{"formula": "BaSnZr2O6", "sg": "P4/mmm", "xc": "PBEsol", "cell volume per atom [Å³ per atom]": 14.4}
{"formula": "AuLi₇O₄", "sg": "#166", "case": "pressurized to 4 GPa", "xc": "PBE", "cell volume per atom [Å³ per atom]": 12.0}
{"formula": "Al₃PAs₂", "sg": "#156", "xc": "PBE+D3(BJ)", "cell volume per atom [Å³ per atom]": 22.0}
{"formula": "MnZnO₂", "sg": "#141", "xc": "MACE-MPA-0 (machine-learned potential)", "cell volume per atom [Å³ per atom]": 11.0}
{"formula": "HfSi₄C₅", "sg": "#82", "xc": "PBEsol", "cell volume per atom [Å³ per atom]": 11.3}
{"formula": "HgGeO₃", "sg": "#155", "case": "-1% (0001) biaxial strain", "xc": "PET-MAD-S 1.6 (machine-learned potential)", "cell volume per atom [Å³ per atom]": 11.5}
{"formula": "Ti2TaVGe2Si6", "sg": "C2", "case": "-1% uniaxial strain along [010]", "xc": "PBEsol", "cell volume per atom [Å³ per atom]": 13.9}
{"formula": "baddeleyite-type titania", "xc": "PBEsol", "cell volume per atom [Å³ per atom]": 9.6, "lab value": "volume 8.68 Å³/atom (diffraction)"}
{"formula": "Fe3Pt4Ni5", "sg": "Pmmm", "case": "+2.4% uniaxial strain along [001]", "xc": "MACE-MPA-0 (machine-learned potential)", "cell volume per atom [Å³ per atom]": 13.1}
{"formula": "Mn₂Ni₄ZnGe", "sg": "#12", "case": "+2.4% strain applied along the [001] axis", "xc": "PBEsol", "cell volume per atom [Å³ per atom]": 11.6}
{"formula": "ordered Sn₀.₂₅Ge₀.₆₂₅Si₀.₁₂₅", "sg": "#160", "case": "-2% (0001) biaxial strain", "xc": "MACE-MPA-0 (machine-learned potential)", "cell volume per atom [Å³ per atom]": 25.0}
{"formula": "alpha-MoO3", "sg": "Pnma", "xc": "LDA", "cell volume per atom [Å³ per atom]": 11.9, "lab value": "volume 12.69 Å³/atom (diffraction)"}
{"formula": "VNbO₄", "sg": "#47", "xc": "SevenNet-l3i5 (machine-learned potential)", "cell volume per atom [Å³ per atom]": 11.7}
{"formula": "MnFeNi₆", "sg": "#123", "case": "+1.6% (001) biaxial strain", "xc": "MEAM (force field)", "cell volume per atom [Å³ per atom]": 11.4}
{"formula": "FeCdGa₄Bi₄", "sg": "#21", "case": "pressurized to 4.5 GPa", "xc": "PBEsol", "cell volume per atom [Å³ per atom]": 22.1}
{"formula": "orthorhombic nickel monogermanide", "sg": "#62", "xc": "PBE", "cell volume per atom [Å³ per atom]": 13.9, "lab value": "volume 13.40 Å³/atom (diffraction)"}
{"formula": "Co2GeSi", "sg": "P4/mmm", "case": "at 8 GPa", "xc": "PBE", "cell volume per atom [Å³ per atom]": 11.2}
{"formula": "Laves phase CsBi2", "sg": "Fd-3m", "xc": "r²SCAN+rVV10", "cell volume per atom [Å³ per atom]": 38.2}
{"formula": "wurtzite indium(III) arsenide", "sg": "#186", "xc": "PBE", "cell volume per atom [Å³ per atom]": 29.5, "lab value": "InAs (F-43m): volume 27.79 Å³/atom (diffraction)"}
{"formula": "W₂AlNi", "sg": "#25", "case": "pressurized to 8 GPa", "xc": "PBEsol", "cell volume per atom [Å³ per atom]": 13.7}
{"formula": "NiFe", "sg": "R-3m", "xc": "PBE", "cell volume per atom [Å³ per atom]": 11.4, "lab value": "NiFe (P4/mmm): volume 11.49 Å³/atom (diffraction)"}
{"formula": "copper", "xc": "GFN1-xTB (tight binding)", "cell volume per atom [Å³ per atom]": 14.0, "lab value": "volume 11.81 Å³/atom (diffraction)"}
{"formula": "Gd₃La₃Ga₂O₁₀", "sg": "#42", "xc": "MACE-MPA-0 (machine-learned potential)", "cell volume per atom [Å³ per atom]": 15.5}
{"formula": "ZrTaSi2", "sg": "Pmmm", "case": "at 16 GPa", "xc": "PBE", "cell volume per atom [Å³ per atom]": 15.4}